Ga3SbTe6 (R3m)
functional: rev-vdW-DF2
volume: 28 A^3/atom

HfSnO4 (R-3m)
functional: MACE-MPA-0 (machine-learned potential)
volume: 11 A^3/atom

TiZr5N6 (#12)
functional: PET-MAD-S 1.6 (machine-learned potential)
volume: 12 A^3/atom

La3Fe2AlO9 (#65)
functional: PBEsol
volume: 11 A^3/atom

TiAl (#129), -0.5% uniaxial deformation along [100]
functional: rSCAN
remark: doubtful: the cell isn't fully relaxed
volume: 16 A^3/atom

LaLuV2O8 (I-4m2)
functional: PBE
volume: 14 A^3/atom

wurtzite GaAs, -2% isotropic strain within the (10-10) plane
functional: PBEsol+D3
volume: 22 A^3/atom
observed: unstrained GaAs (F-43m): volume 22.59 Å³/atom (diffraction)

Zn2GaSc3O8 (#8)
functional: LDA
volume: 11 A^3/atom

CuZr (#8), -2.4% isotropic strain within the (100) plane
functional: EAM (force field)
remark: doubtful: it relaxed to a cell whose proportions differ from the given one's by over 8%
volume: 18 A^3/atom

K2TaNbO6 (#160), at a pressure of 4 GPa
functional: WC
remark: doubtful
volume: 12 A^3/atom

PdNi (#166), -1.5% isotropic strain within the (0001) plane
functional: MEAM (force field)
volume: 13 A^3/atom

B2NAs (P3m1)
functional: r2SCAN
volume: 10 A^3/atom

Y3ScIn4Al4N12 (#156)
functional: PBEsol
volume: 11 A^3/atom

BaIn4Si3 (#123)
functional: PBE
volume: 26 A^3/atom

BaSrRu2O6 (#44)
functional: SevenNet-0 (machine-learned potential)
volume: 13 A^3/atom

PtHg2 (#123), -1.5% uniaxial deformation along [110]
functional: PBEsol
volume: 22 A^3/atom
observed: unstrained PtHg2 (P4/mmm): volume 21.33 Å³/atom (diffraction)